formula & symmetry & case & theory & result & measured \\
\hline
Pt2CdZn & P4/mmm & - & r2SCAN & ΔHf -0.53 eV atom⁻¹ & - \\
Mg3VO4 & I4/mmm & - & Meep, on r2SCAN+U with the gap of HSE06 & WGP extinction ratio at 248 nm 6.9 dB; optical transmission through the wire-grid polarizer (WGP) at 248 nm 76 % & - \\
BaPd₂As₂ & P4/mmm, No. 123 & - & r2SCAN+rVV10, from the Fermi surface & direction-averaged plasma frequency 4.21 eV & - \\
Sc₄GeTe₄ & I4/m, No. 87 & - & r2SCAN & ΔHf -1.20 eV atom⁻¹ & - \\
orthorhombic inverse perovskite Sr₃SiO(121) surface & - & - & r2SCAN+rVV10 & surface energy σ 0.81 J/m^2 & - \\
Zr₃ON & C2/m, No. 12 & - & r2SCAN & minimum over directions of the r2SCAN phonon-limited resistivity ρ at 300 K 38.74 uOhm cm; resistivity anisotropy ρ_max/ρ_min (r2SCAN) 2.74; phonon contribution to the electrical resistivity at 77 K (Ziman formula) 8.93 uOhm cm; temperature coefficient of the phonon-limited resistivity at 300 K in r2SCAN 0.386 % per K; Drude mean free time of electrons at 300 K from the r2SCAN functional 6.6 fs; intraband plasma energy at the r2SCAN level 3.41 eV & - \\
CoGa2O4 & Fd-3m & temperature: 300 & Boltzmann equation in the hybrid HSE06 & mean frequency-normalised phonon linewidth at 300 K from HSE06 Boltzmann transport 1.59 %; wave-like tunneling fraction of κL at 300 K from the Boltzmann transport equation with HSE06 3.49 % & - \\
scandium metaphosphate & Cc, No. 9 & - & r2SCAN, of the electrons alone, at long wavelengths & birefringence δ 0.019; real part of the refractive index 1.622 & - \\
DyMoC₂ & Pnma, No. 62 & - & r2SCAN & K0 210 GPa & - \\
SrLaCuGaO5 & Cc & - & r2SCAN with the gap of HSE06, with independent particles & k (film, λ = 248 nm) 0.40; refractive index n of the film at 248 nm 1.69 & - \\
UNi₄P₂ & P4₂/mnm, No. 136 & - & r2SCAN & average volume per atom 12.8 Å³/atom & - \\
LaAu₈Bi₃ & R3m, No. 160 & - & r2SCAN & shear modulus 20 GPa; tensile modulus 57 GPa & - \\
Y₃InO₆ & Ia3̄, No. 206 & gap: G0W0 & the Bethe-Salpeter equation (on r2SCAN's bands) & BSE binding energy of the lowest singlet exciton 0.337 eV; energy offset ΔE of the lowest optically bright exciton from the lowest singlet state 0.000 meV; splitting between the lowest singlet and the first non-dark singlet 0.000 meV; total oscillator strength density of the lowest-lying bright exciton 0.487 per nm³; oscillator strength f of the lowest-energy bright exciton, maximized over light polarization 0.5 per nm³; singlet–triplet exchange splitting of the lowest exciton 16.1 meV & - \\
Ru₄Rh₅ & I4/mmm, No. 139 & - & linear response in r2SCAN & electron-phonon interaction constant λ 0.46 & - \\
SrAg2 & Imma & - & OFR2 & average volume per atom 24.7 Å³/atom & volume = 25.57 Å³/atom (diffraction) \\
Ba₅ScO₆ & C2/m, No. 12 & - & r2SCAN & shear modulus 42 GPa; tensile modulus 108 GPa & - \\
LiTaTeO6 & R3 & - & r2SCAN, quasi-harmonic to first order & average linear CTE at 300 K (r2SCAN) 8.3 10⁻⁶/K; average linear thermal expansion coefficient from 300 to 1000 K calculated with r2SCAN 10.3 10⁻⁶/K; average Grüneisen parameter at 300 K (r2SCAN) 1.09; constant-volume thermal pressure coefficient at 300 K from the r2SCAN functional 2.91 MPa/K; coefficient of thermal expansion αa in the a direction at 300 K calculated with r2SCAN 12.1 10⁻⁶/K; linear thermal expansion coefficient along the b axis at 300 K (r2SCAN) 12.1 10⁻⁶/K & - \\
Ba₄CaCu₂V₄F₂₈ & C2, No. 5 & - & derived from displacements and Berry phases for the dielectric response (r2SCAN+U) & mean infrared-active phonon frequency 67 1/cm & - \\
CuPtSbS3 & P212121 & - & r2SCAN+rVV10 & shear modulus 29 GPa; tensile modulus 77 GPa & - \\
CaSn(BO3)2 & R-3 & - & Boltzmann equation in r2SCAN & ratio of coherence conductivity κc to total lattice thermal conductivity κL at 300 K (BTE with the r2SCAN functional) 2.27 %; max-to-min anisotropy ratio of the phonon thermal conductivity at 300 K from r²SCAN BTE calculations 1.69; smallest principal value of the lattice thermal conductivity tensor at 300 K from the Boltzmann transport equation with r²SCAN 7.66 W/m·K; mean relative phonon linewidth at 300 K (BTE, r2SCAN) 1.25 %; r²SCAN-calculated mean κph at 300 K 11.2 W/m·K & - \\
Tm₄Pd₃Ge & Pmm2, No. 25 & - & anisotropic Eliashberg theory in r2SCAN & superconducting transition temperature from anisotropic Eliashberg theory with the r2SCAN functional 0.5 K & - \\
Ba₄Nb₂O₉ & P6₃/m, No. 176 & - & r2SCANh, of the electrons alone, at long wavelengths & birefringence δ 0.106; real part of the refractive index 1.900 & - \\
Ca2Co2GeN & Immm & - & Meep, on r2SCAN & WGP extinction ratio at 248 nm 19.8 dB; optical transmission through the wire-grid polarizer (WGP) at 248 nm 44 % & - \\
LuTiO3 & Pnma & - & r2SCAN+U & total magnetic moment per atom 0.20 μ_B/atom & - \\